Calculated properties

compound	symmetry	system	method	remark	result	experiment
orthorhombic TiMoN2	#25	-1% biaxial strain in the (100) plane	DFT (LDA)	doubtful	DOS near E_F (about ±0.2 eV) 0.074 states/eV per atom	-
IrPdNi2Si4	Pm	-2% biaxial strain in the (010) plane	SCAN	-	DOS near E_F (about ±0.2 eV) 0.268 states/eV per atom	-
BaSnO2S	P4/mmm	-	DFT-r2SCAN	doubtful	DOS near E_F (about ±0.2 eV) 0.053 states/eV per atom	-
trigonal TiSi2TaC4	#156	+1.6% biaxial strain in the (11-20) plane	DFT-PBE	-	DOS near E_F (about ±0.2 eV) 0.294 states/eV per atom; ΔE vs. the undeformed cell 7.257 meV/atom; average of the two in-plane principal stresses (tension taken as positive) 6.142 GPa	-
monoclinic Sn3Ge5	#6	-	DFT-PBE	-	DOS near E_F (about ±0.2 eV) 0.109 states/eV per atom	-
Fe2Ni	I4/mmm	started as I4/mmm	WC	-	DOS near E_F (about ±0.2 eV) 0.765 states/eV per atom; mean Fermi velocity ⟨v_F⟩ 3.737 10⁵ m/s; spin polarization P close to the Fermi level -34.24 %; max. atomic spin moment m_s 2.513 μ_B	-
orthorhombic Ti2W3	#69	-	PBE+D3(BJ)	-	DOS near E_F (about ±0.2 eV) 1.106 states/eV per atom	-
Zr6MnTe2	P-62m	-1.5% biaxial strain in the (10-10) plane	DFT-PBE	-	DOS near E_F (about ±0.2 eV) 0.852 states/eV per atom; spin polarization P close to the Fermi level -18.39 %; max. atomic spin moment m_s 1.227 μ_B; ΔE vs. the undeformed cell 5.357 meV/atom; average of the two in-plane principal stresses (tension taken as positive) -2.694 GPa	-
rocksalt TiN	-	-	DFT-PBEsol	-	DOS near E_F (about ±0.2 eV) 0.403 states/eV per atom; mean Fermi velocity ⟨v_F⟩ 7.317 10⁵ m/s	-
L10 CoNi	#123	at 15 GPa	DFT-r2SCAN	-	DOS near E_F (about ±0.2 eV) 0.675 states/eV per atom; mean Fermi velocity ⟨v_F⟩ 4.624 10⁵ m/s; spin polarization P close to the Fermi level -64.55 %; max. atomic spin moment m_s 1.892 μ_B	CoNi (alloy, Fm-3m) at ambient pressure: ordered moment = 1.8 μB (for Co, neutron diffuse scattering)
monoclinic TiPtTe4	#10	at 6 GPa	DFT-PBE	-	DOS near E_F (about ±0.2 eV) 0.572 states/eV per atom; max. atomic spin moment m_s 0.000 μ_B	-
cubic TiRu2Ag	#225	-	RPBE	-	DOS near E_F (about ±0.2 eV) 1.030 states/eV per atom; mean Fermi velocity ⟨v_F⟩ 3.099 10⁵ m/s	-
tetragonal InBSb2	#115	+2% biaxial strain in the (100) plane	DFT-PBEsol	-	DOS near E_F (about ±0.2 eV) 0.199 states/eV per atom; mean Fermi velocity ⟨v_F⟩ 4.905 10⁵ m/s; ΔE vs. the undeformed cell 5.784 meV/atom; average of the two in-plane principal stresses (tension taken as positive) 1.748 GPa	-
tetragonal Mn3Co3Sn2	#115	-1.6% biaxial strain in the (001) plane	rSCAN	-	DOS near E_F (about ±0.2 eV) 0.542 states/eV per atom; spin polarization P close to the Fermi level -17.95 %; max. atomic spin moment m_s 3.419 μ_B	-
orthorhombic Ru2NS	#25	-	DFT (LDA)	-	DOS near E_F (about ±0.2 eV) 0.562 states/eV per atom; mean Fermi velocity ⟨v_F⟩ 3.476 10⁵ m/s	-
tetragonal Zr2Au2In	#127	on the lattice of Zr2Ni2In	DFT-PBE	-	DOS near E_F (about ±0.2 eV) 0.519 states/eV per atom	-